Calculated properties

Calculations on quartz (silicon dioxide) (P3_121, no. 152) (-0.5% biaxial strain in the (0001) plane) with DFT (PBEsol) (remark: without LO-TO splitting) yield a highest phonon wavenumber at q = 0 (without LO–TO splitting) of 1139 1/cm. As measured, unstrained SiO2 (P3221) has a highest zone-centre phonon of 1157 cm⁻¹ (1.5 K, infrared reflectivity fit).
With r2SCAN meta-GGA, we obtain for γ-TiAl (P4/mmm) (at 5 GPa) (remark: without LO-TO splitting) a highest phonon wavenumber at q = 0 (without LO–TO splitting) of 335 1/cm.
Calculations on CaF2-type platinum dialuminide (+3% biaxial strain in the (110) plane) with PBE+rVV10L (remark: without LO-TO splitting) yield a highest phonon wavenumber at q = 0 (without LO–TO splitting) of 291 1/cm.
Calculations on YTiSn (P4/nmm) with r2SCAN meta-GGA (remark: without LO-TO splitting) yield a highest phonon wavenumber at q = 0 (without LO–TO splitting) of 227 1/cm.
Calculations on CaF2-type Ga2Pt (+2.25% shear strain between [110] and [001]) with DFT (PBEsol) (remark: without LO-TO splitting) yield a highest phonon wavenumber at q = 0 (without LO–TO splitting) of 171 1/cm.
With PET-OMat-S (machine-learned potential), we obtain for InAl2P2As (I-4m2) (remark: without LO-TO splitting) a highest phonon wavenumber at q = 0 (without LO–TO splitting) of 412 1/cm.
Calculations on thallium bismuth sulfide (R-3m, no. 166) (at 4 GPa) with DFT (PBEsol) (remark: without LO-TO splitting) yield a highest phonon wavenumber at q = 0 (without LO–TO splitting) of 250 1/cm.
Calculations on HgS (P63mc) with PET-OMAD-S (machine-learned potential) (remark: without LO-TO splitting) yield a highest phonon wavenumber at q = 0 (without LO–TO splitting) of 286 1/cm. Experiment gives HgS (P3121) a highest zone-centre phonon of 342 cm⁻¹ (Raman and infrared spectroscopy).
Calculations on Cu2CdS2 (I4/mmm, no. 139) with DFT (PBEsol) (remark: without LO-TO splitting) yield a highest phonon wavenumber at q = 0 (without LO–TO splitting) of 279 1/cm.
With r2SCAN meta-GGA, we obtain for hexagonal tungsten carbide (+0.75% biaxial strain in the (10-10) plane) (remark: without LO-TO splitting) a highest phonon wavenumber at q = 0 (without LO–TO splitting) of 610 1/cm.
Calculations on CsCl-type CuY with r2SCAN meta-GGA (remark: without LO-TO splitting) yield a highest phonon wavenumber at q = 0 (without LO–TO splitting) of 145 1/cm.
Calculations on ZnHgTe2 (R3m, no. 160) with DFT (PBEsol) (remark: without LO-TO splitting) yield a highest phonon wavenumber at q = 0 (without LO–TO splitting) of 174 1/cm.